Simulation summary

Q: What does HSE06@PBE give for ZrSiC2 (P63mc, #186)?
A: The calculated smallest valence-to-conduction band gap at the same k-point is 1.343 eV.

Q: What does SevenNet-0 (machine-learned potential) give for HfGeO4 (Cmmm)?
A: The bulk modulus K is 206 GPa.
Experiment gives HfGeO4 (I41/a) a bulk modulus of 242 GPa.

Task: estimate the PBE+D3(BJ) result for In2Ga2SSe3 (P3m1, #156) (under uniaxial strain of -3% in the [11-20] direction).
Answer: mean atomic volume 25.7 Å³ per atom

Task: estimate the PBE result for alpha-cadmium(II) sulfate (under uniaxial strain of -4.5% in the [001] direction).
Answer: E_strain 5.614 meV per atom and σ (uniaxial, tension positive) -2.847 GPa

Q: What does optB88-vdW give for WMoTe4 (Pmn21, #31) (-1% biaxial strain parallel to (001))?
A: The average DOS within approximately ±0.4 eV of the Fermi level is 0.308 states/eV per atom.

Q: What does LDA give for MgZnBiI (P3m1, #156)?
A: The C11 is 37.75 GPa, the C12 is 44.98 GPa, the C13 is 18.39 GPa, the C33 is 28.28 GPa and the C44 is 5.37 GPa.

Task: estimate the PBEsol result for Ti2PdZn (P4/mmm, #123).
Answer: mass density 7.356 g/cm3, mean nearest-neighbour (NN) spacing 2.695 Å, a 3.188 Å, lattice constant c 5.940 Å and ⟨d⟩ from the Pd site to its 14 NNs 2.884 Å

Task: estimate the rSCAN result for C (Fd-3m) (remark: doubtful: it includes the strain energy of another functional's geometry).
Answer: total-energy difference E − E_R-3 -863.2 meV per atom

Q: What does PBE give for GaAl6As6Sb (R3m) (-0.5% biaxial strain in the (0001) plane)?
A: The calculated E_gap is 0.15 eV.

Task: estimate the PET-MAD-S 1.6 (machine-learned potential) result for In5PAs2Sb2 (R3m, #160).
Answer: mean atomic volume 30.3 Å³ per atom

Q: What does PET-OMAD-S (machine-learned potential) give for GeSi2N4 (P21/m) (+0.8% uniaxial strain along [001])?
A: The mean atomic volume is 11.1 Å³ per atom.

Task: estimate the MACE-MPA-0 (machine-learned potential) result for ScAlO3 (Cm).
Answer: mean atomic volume 11.4 Å³ per atom
Experiment gives ScAlO3 (Pnma) a volume of 9.30 Å³/atom (diffraction).